Simulation summary

Compound & Space group & Case & Functional & Remark & Result & expt. \\
\hline
Ti$_3$TaC$_3$ & Cmcm & - & GFN1-xTB (tight binding) & without LO-TO splitting & highest zone-center phonon frequency 653 cm⁻¹ & - \\
orthorhombic SrCuO$_2$ & - & -3.6% uniaxial strain along [001] & PBEsol & - & density of states within about 0.2 eV of the Fermi level 0.175 states/eV per atom; energy relative to the unstrained cell 12.08 meV/atom; uniaxial stress, positive in tension -7.575 GPa & - \\
Ca2Cu2AsSb & Ama2 & - & r2SCAN & doubtful: the gap is so narrow that the bands may be crossed or inverted & computed band gap 0.0 eV & - \\
BaSrAgBi & F$\bar{4}$3m & +1% biaxial strain in the (111) plane & LDA & - & volume 32 Å³ per atom & - \\
magnetite (Fe3O4) & Fd-3m & -1% uniaxial strain along [110] & HSE06 & - & net magnetic moment 0.6 μB per atom & unstrained Fe3O4 (magnetite, Fd-3m): saturation moment per atom = 0.586 μB (0 K) \\
chalcopyrite AgTlTe$_2$ & - & on the lattice of AgInTe2 & PBEsol & - & computed band gap 0.0 eV & unstrained AgTlTe2 (phase not stated): band gap = 0.6 eV \\
GaAlAs$_2$ & P6$_3$mc & - & r2SCAN+D3(BJ) & doubtful & density of states within about 0.2 eV of the Fermi level 0.067 states/eV per atom & - \\
orthorhombic tin(II) selenide & Pnma & - & TASK & - & computed smallest direct gap 1.813 eV & smallest direct gap = 1.3 eV (bulk) \\
C6H8N8O8 & C2/m & at 1.5 GPa & DD-PBE0 & - & computed smallest direct gap 2.845 eV & - \\
Fe2Pd3Pt2Ni & Amm2 & -1.5% uniaxial strain along [010] & SOGGA & - & net magnetic moment 1.0 μB per atom & - \\
HfSn$_2$S$_2$Se$_4$ & Cm & +2.4% uniaxial strain along [010] & LC-ωPBE & - & computed smallest direct gap 6.270 eV & - \\
Mg2Hg2S3Se & R3m & - & B3LYP & - & computed band gap 1.5 eV & - \\
Ba$_4$Mg$_3$Zn & P4/mmm & +1.2% biaxial strain in the (001) plane & HSE06 & - & computed band gap 0.0 eV & - \\
Ba2MnZnO2SeS & P3m1 & spins ferromagnetic & mTASK & - & largest spin moment on one atom 4.584 μB & - \\
Fe$_2$LuBaO$_5$ & P4/mmm & - & PBEsol+SOC & doubtful: the k-mesh, or the interpolation on it, may be too coarse & density of states within about 0.2 eV of the Fermi level 0.388 states/eV per atom & - \\
ZrTa$_2$Ti$_3$Ge$_2$Si & Amm2 & - & r2SCAN & - & reflectance at 589 nm 60.41 %; refractive index at 589 nm 3.224; refractive index at 193 nm 2.192; extinction coefficient at 193 nm 2.055 & - \\
SiSeS & P2/m & - & RPA@r2SCAN & - & formation energy -0.3 eV per atom & - \\
AgAuZnSiS$_4$ & I$\bar{4}$ & +2% biaxial strain in the (001) plane & MGGAC & - & computed smallest direct gap 1.652 eV & - \\
C$_{38}$H$_{22}$ & P2$_1$/c & at 2 GPa & rVV10 & doubtful: the cell isn't fully relaxed & volume 9 Å³ per atom & C38H22 (P21/c) at ambient pressure: volume = 10.64 Å³/atom (173 K, diffraction) \\
BaAg$_2$MnSe$_4$ & I222 & on the lattice of BaAg2MnS4 & MS1 & - & density of states within about 0.2 eV of the Fermi level 0.278 states/eV per atom; spin polarisation near the Fermi level 56.23 %; largest spin moment on one atom 3.379 μB & - \\
TiSTe & P3m1 & - & rev-vdW-DF2 & - & density of states within about 0.2 eV of the Fermi level 0.463 states/eV per atom & - \\
ScCoZn & Imma & +2% biaxial strain in the (100) plane, other dimensions held & PBEsol & - & density of states within about 0.2 eV of the Fermi level 0.718 states/eV per atom; energy relative to the unstrained cell 10.31 meV/atom; mean in-plane stress, positive in tension 5.637 GPa & - \\
Sc3CrN & Pm-3m & - & r2SCAN & not the ground state & density 3.746 g/cm³; mean distance to the nearest neighbour 2.418 Å; lattice constant a 4.466 Å; mean distance from the Cr site to its 12 nearest neighbours 3.158 Å & - \\
YPo & Fm$\bar{3}$m & - & PBEsol & - & density of states within about 0.2 eV of the Fermi level 0.644 states/eV per atom; mean Fermi velocity 7.141 10⁵ m/s & - \\